1. ordered Mg0.5Zn0.5Cu3 (P4/mmm, no. 123), -1.6% biaxial strain parallel to (110): CHGNet 0.3.0 (machine-learned potential) volume 12.7 Å³/atom
2. ordered Ga0.5Al0.5As0.5Sb0.5 (R3m, no. 160), +2.4% biaxial strain parallel to (0001): PBEsol volume 26.9 Å³/atom
3. elpasolite Cs2LiYCl6 (Fm-3m), at 1.5 GPa: PBE volume 28.0 Å³/atom; vs measured: Cs2LiYCl6 (Fm-3m) at ambient pressure: volume = 28.82 Å³/atom (diffraction)
4. AgInPb2 (P-6m2): SCAN volume 27.6 Å³/atom
5. InAlSb2 (P-4m2): LDA volume 30.6 Å³/atom
6. Cu3Al (P4/mmm), -4.5% uniaxial strain along [001]: EAM (force field) volume 11.9 Å³/atom
7. ordered NbMoS2.5Se1.5 (P3m1, no. 156), +0.8% biaxial strain parallel to (0001): r2SCAN+D3(BJ) volume 19.8 Å³/atom
8. Hf3MoC4 (R-3m): PBEsol volume 11.6 Å³/atom